First-principles data

* Sr12HgCo5Si12O42 (space group P1): r2SCAN+U shear modulus 39 GPa, Young's modulus 102 GPa
* As2S3 (arsenic trisulfide) (space group Pnma), no spin: r2SCAN+rVV10 energy of formation -0.13 eV per atom [experimental value: As2S3 (P21/c): formation enthalpy = -92 kJ/mol, or -0.19 eV per atom (with the value derived for the crystal, at 298 K, by fluorine combustion calorimetry)]
* Cs2CaF4 (space group I4/mmm): r2SCAN+U ΔSCF, scaled to measurement estimated energy of Ce³⁺'s lowest 4f-5d absorption 3.98 eV
* PdTl (space group P63/mmc), (11-20) surface: r2SCAN meta-GGA (remark: on (11−20), O next to Tl, H to Pd) energy of H2O's fragments side by side in r2SCAN -0.40 eV
* yttrium orthoaluminate perovskite: r2SCAN+rVV10 energy of formation -3.71 eV per atom [experimental value: formation enthalpy = -1813.4 kJ/mol (perovskite, 298 K)]
* rhombohedral Bi2Se3 (space group R-3m), (0001) surface: r2SCAN meta-GGA ionization potential 6.05 eV
* AgSbN2 (space group I-42d): r2SCAN meta-GGA volume 15.4 Å³ per atom
* SrErF5 (space group C2/c): r2SCAN+rVV10 energy of formation -4.48 eV per atom
* LiMn2I6 (space group P-31m): r2SCAN+rVV10 density 5.00 g/cm³, energy above competing phases 17 meV/atom, cohesive energy 2.75 eV/atom, states at Fermi level 0.71 per eV per atom
* UCu2Si2 (space group I4/mmm): r2SCAN meta-GGA energy of formation -0.43 eV per atom
* Li2TcCl6 (space group R-3): r2SCAN+rVV10 largest atomic moment 2.07 μB, magnetisation 0.00 T, lead of parallel spins over the best other order -6 meV per magnetic atom
* Dy2MgSi2 (space group P4/mbm), (100) facet: r2SCAN meta-GGA surface energy 1.46 J/m²
* MgHg2CdTe4 (space group I-42m): the study of doping limits (r2SCAN+rVV10, against HSE06's band edges) n-type doping limit below the conduction-band bottom -0.08 eV, p-type doping limit above the valence-band top 0.04 eV, lower doping limit -0.08 eV
* Zr3N (space group P6322): r2SCAN meta-GGA energy of formation -1.04 eV per atom
* CeNi3Zn2 (space group P6/mmm): r2SCAN meta-GGA energy of formation -0.32 eV per atom
* InGaTe (space group Cmcm): r2SCAN+rVV10 density 5.84 g/cm³, energy above competing phases 88 meV/atom, cohesive energy 2.93 eV/atom, states at Fermi level 0.21 per eV per atom
* BaCrP2O7 (space group P-1): r2SCAN+U bulk modulus 61 GPa
* Zr3V(P2O7)4 (space group P1): HSE06 hybrid DFT calculated band gap 2.86 eV
* Li2BaMg2Si2 (space group R-3m): r2SCAN+rVV10 bulk modulus 43 GPa
* Pb7Ti8SiO24 (space group Cm): r2SCAN meta-GGA density 7.06 g/cm³, energy above competing phases 111 meV/atom, cohesive energy 5.78 eV/atom
* Lu4Hf3O12 (space group P-1), (2-10) facet: r2SCAN meta-GGA surface energy 1.30 J/m²
* Ti24Al8C31F (space group P4/mmm), no spin: r2SCAN meta-GGA volume 10.1 Å³ per atom
* BiTiO3Br (space group Pnma): HSE06 hybrid DFT net moment 0.00 μB per atom
* Cs3Hg4 (space group C2/m): r2SCAN+rVV10 net moment 0.00 μB per atom
* Sr2AuBi (space group Fm-3m), (111) surface: r2SCAN+rVV10 surface energy 0.63 J/m²
* In3GaP4 (space group I-42m): derived from HSE06, and from the study of doping limits (r2SCAN+rVV10, against HSE06's band edges) span between the two doping limits 2.63 eV
* NaLiZnTe2 (space group P3m1): G0W0 with spin-orbit coupling calculated band gap 2.18 eV
* ReSi (rhenium monosilicide) (space group P4/nmm): r2SCAN meta-GGA density 13.32 g/cm³, energy above competing phases 56 meV/atom, cohesive energy 6.39 eV/atom, states at Fermi level 0.43 per eV per atom [experimental value: ReSi (FeSi type (B20), P213): density = 13.1 g/cm³ (X-ray)]
* InGeS3 (space group P-31m), neutral vacant In site: r2SCAN+rVV10 change of the net moment by a vacancy 0.89 μB
* Zr4Cu3 (space group I4/mmm): r2SCAN meta-GGA elongation of the equilibrium shape 1, flatness of the equilibrium shape 1.08, share of the equilibrium shape on its main form of face 39.8 %, mean surface energy of the equilibrium shape 1.80 J/m², formation energy of a 5 nm particle 0.137 eV per atom, sphericity of the equilibrium shape 0.96
* Ca2TiSnO6 (space group P21/c): HSE06 hybrid DFT volume 11.7 Å³ per atom
* SrCaLaBiO6 (space group Pc), vacant O site: r2SCAN, against HSE06's band edges O vacancy's donor level below the conduction-band bottom 1.72 eV, defect's deepest level, from the nearer band edge 1.84 eV